Simulation summary

clinopyroxene CaZnGe2O6 / QSGW / smallest direct gap from quasiparticle self-consistent GW: 6.87 eV
magnesium cadmium zinc oxide Mg2CdZnO4 (I-42m, no. 121) / QSGW / smallest direct gap from quasiparticle self-consistent GW: 5.26 eV
Tl2CdGeSe4 (I-42m) / QSGW / smallest direct gap from quasiparticle self-consistent GW: 1.92 eV; vs lab value: band gap = 1.71 eV (tetragonal)
Zn2AlO2N (Cmc21) / QSGW / smallest direct gap from quasiparticle self-consistent GW: 4.98 eV
AgIn2SbTe2 (I-4m2, no. 119) / QSGW / smallest direct gap from quasiparticle self-consistent GW: 0.73 eV
CaBiS2F (P4/nmm) / QSGW / smallest direct gap from quasiparticle self-consistent GW: 1.33 eV
magnesium beryllium arsenide MgBe2As2 (P-3m1, no. 164) / QSGW / smallest direct gap from quasiparticle self-consistent GW: 3.65 eV
silver indium aluminum selenide Ag2InAlSe4 (I-4, no. 82) / QSGW / smallest direct gap from quasiparticle self-consistent GW: 2.31 eV
3R-molybdenum diselenide / QSGW / smallest direct gap from quasiparticle self-consistent GW: 1.90 eV; vs lab value: MoSe2 (2H, P63/mmc): smallest direct gap = 1.6 eV
OII-hafnia / QSGW / smallest direct gap from quasiparticle self-consistent GW: 6.44 eV; vs lab value: HfO2 (monoclinic, P21/c): smallest direct gap = 5.61 eV (powder, 300 K, diffuse reflectance)
zinc indium lead phosphide ZnIn2PbP4 (I-42m, no. 121) / QSGW / smallest direct gap from quasiparticle self-consistent GW: 0.94 eV
BaAg2SiS4 (I222, no. 23) / QSGW / smallest direct gap from quasiparticle self-consistent GW: 3.26 eV; vs lab value: BaAg2SiS4 (I-42m): smallest direct gap = 2.7 eV (powder, diffuse reflectance)
mercury zinc sulfide Hg2ZnS3 (Cmc21, no. 36) / QSGW / smallest direct gap from quasiparticle self-consistent GW: 1.73 eV
ZnBeGe2N4 (Pc, no. 7) / QSGW / smallest direct gap from quasiparticle self-consistent GW: 5.02 eV
MgGa2GeN4 (I-42m, no. 121) / QSGW / smallest direct gap from quasiparticle self-consistent GW: 4.57 eV
magnesium cadmium zinc selenide Mg2CdZnSe4 (I-42m, no. 121) / QSGW / smallest direct gap from quasiparticle self-consistent GW: 3.86 eV